DFT results

compound; symmetry; case; experiment; method; remark; E_form [eV per atom]
Ca4CdPb2; R-3m; -; -; r²SCAN; -; -0.63
LaZn5; F-43m; -; LaZn5 (P6/mmm): formation enthalpy = -188.4 kJ/mol (powder, 298 K, solution calorimetry in liquid tin); PET-OMAD-S (machine-learned potential); -; -0.08
CsHg; Pm-3m; -; -; vdW-DF3-opt2; -; -0.25
In2Al4PSb5; Cm; -; -; MACE-MPA-0 (machine-learned potential); -; -0.17
ScBi; Pm-3m; -; -; PET-OMat-S (machine-learned potential); -; -0.39
FeNi5Pd; Imm2; -; -; SevenNet-0 (machine-learned potential); -; 0.03
Co2Cu7; P-31m; -; -; SevenNet-l3i5 (machine-learned potential); -; 0.06
Ta3Mn2Pd; P4/mmm; -; -; GGA-PBEsol; -; -0.24
IrInF6; R-3m; -; -; r²SCAN; -; -1.97
Sr2Pt3AuSn4; P-4m2; -; -; r²SCAN; -; -0.80
Ba3AlO4F; I4/mcm; -; -; SevenNet-l3i5 (machine-learned potential); -; -2.98
In2AsP; Imma; -; -; GGA-PBEsol; -; -0.05
CoAl2Ge2; C2/m; -; -; GGA-PBEsol; -; -0.20
Ca2LaIn9; I4/mmm; I4/mmm order with 67% unlike pairs; -; MACE-MPA-0 (machine-learned potential); -; -0.38
SrAl2SnO6; P4/mmm; -; -; rSCAN; -; -2.57
Nb6C5As; P-31m; -; -; MS2; doubtful: it includes the strain energy of another functional's geometry; -0.31
Pt2NiCo3; C2/m; -; -; r²SCAN+rVV10; -; -0.05
AlGeS3; P-31m; -; -; r²SCAN+D3(BJ); -; -0.81
Ca2PdIrIn; Pnma; -; -; r²SCAN; -; -0.64
MnFe5In4; P4/mmm; -; -; HSE; doubtful: it includes the strain energy of another functional's geometry; 0.40
PdPt3Sn8; Pm-3m; -; -; GGA-PBEsol; -; -0.46
Ta2NbGe2; P4/mbm; -; -; MACE-MPA-0 (machine-learned potential); -; -0.33
TaSnSe2; P63/mmc; -; -; r²SCAN+SOC; -; -0.68
Rb2CdPb; Cmcm; -; -; WC; doubtful: it includes the strain energy of another functional's geometry; -0.15
AgGa6Sn; Cmmm; Cmmm order; -; BEEF-vdW; doubtful: it includes the strain energy of another functional's geometry; 0.07
Co6IrGe4; P3m1; -; -; vdW-DF2; doubtful: it includes the strain energy of another functional's geometry; 0.31
HfVRuNi; P4mm; -; -; RPA@r²SCAN; doubtful: it includes the strain energy of another functional's geometry; -0.31
ZnCoAl4O8; F-43m; -; -; r²SCAN; -; -2.81
HfPd6Al; Amm2; -; -; r²SCAN+SOC; doubtful: it includes the strain energy of another functional's geometry; -0.76
LaPdCuCd; R3m; -; -; r²SCAN; -; -0.45
Ti5S4Se6; Cm; Cm order with 50% unlike pairs; -; rev-vdW-DF2; -; -1.28
HgMg7S6Se2; P3m1; -; -; r²SCAN; -; -1.42